Calculated properties

Q: What does DFT-PBEsol give for TiWN2 (P-6m2, #187) (under biaxial strain of +1% in the (0001) plane) (remark: doubtful: the average over energy may be far from the value at the Fermi level itself, and can even change the other way)?
A: The N(E) within ~0.2 eV of EF is 0.487 states/eV per atom.

Q: What does DFT-PBEsol give for AuCuSn2 (Imm2) (-1.5% uniaxial strain along [010], other dimensions held)?
A: The N(E) within ~0.2 eV of EF is 0.303 states/eV per atom, the elastic strain energy is 2.798 meV per atom and the uniaxial normal stress (compression negative) is -2.760 GPa.

Task: estimate the DFT-PBE result for a sheet of BaPbSn2F8 (-1.5% biaxial strain in its plane).
Answer: average distance from each atom to its closest neighbor 2.232 Å, thickness d from the bottommost to the topmost atom 6.625 Å, minimum first-shell distance around Sn 2.045 Å and longest center-to-vertex distance in the Sn coordination polyhedron 2.257 Å

Q: What does rev-vdW-DF2 give for Rb2Ca2Cl5Br (Cmmm, #65) (cell parameters taken from Cs2Ca2Cl5Br) (remark: without LO-TO splitting)?
A: The maximum zone-center phonon frequency (no LO-TO splitting) is 267 cm^-1.

Task: estimate the DFT-r2SCAN result for KBi2 (Fd-3m).
Answer: ΔHf -0.33 eV per atom

Q: What does PET-MAD-S 1.6 (machine-learned potential) give for Si7C (P3m1, #156) (+0.8% [11-20] uniaxial strain)?
A: The elastic strain energy is 0.520 meV per atom and the uniaxial normal stress (compression negative) is 1.185 GPa.

Task: estimate the DFT-PBE result for SnSi4C5 (I-4m2, #119) (under biaxial strain of -0.75% in the (100) plane).
Answer: calculated bandgap 1.10 eV

Task: estimate the DFT-PBEsol result for Ni2ZnGe (Fm-3m, #225).
Answer: a 5.728 Å, density 9.025 g cm⁻³ and average distance from each atom to its closest neighbor 2.480 Å

Q: What does HSE06@PBE give for CdZn3Se4 (P3m1, #156)?
A: The calculated bandgap is 1.62 eV.
In experiments on CdZn3Se4 (alloy, F-43m), the band gap is 2.46 eV (film, 15 K, photoluminescence).

Task: estimate the DFT-r2SCAN result for RuNi (P4/nmm, #129).
Answer: N(E) within ~0.2 eV of EF 1.324 states/eV per atom and average band velocity magnitude at EF 3.488 10⁵ m/s

Task: estimate the DFT-PBEsol result for Y2PTe2Se (P-3m1).
Answer: N(E) within ~0.2 eV of EF 1.167 states/eV per atom

Q: What does DFT-PBEsol give for CsCdN3O6 (R3)?
A: The calculated minimum vertical band gap is 2.282 eV.

Q: What does PBEsol+SOC give for TaMo (R-3m, #166)?
A: The N(E) within ~0.2 eV of EF is 0.742 states/eV per atom.

Q: What does DFT-r2SCAN give for BaFe2SnO6 (P4/mmm)?
A: The net magnetic moment μ is 0.78 Bohr magnetons per atom.

Task: estimate the DFT-r2SCAN result for ThBiSe (P4/nmm).
Answer: ΔHf -1.28 eV per atom

Q: What does PET-MAD-S 1.6 (machine-learned potential) give for fcc Pd (at 5 GPa)?
A: The cell volume per atom is 14.5 Å³ per atom.
In experiments on Pd (Fm-3m) at ambient pressure, the volume is 14.71 Å³/atom (diffraction).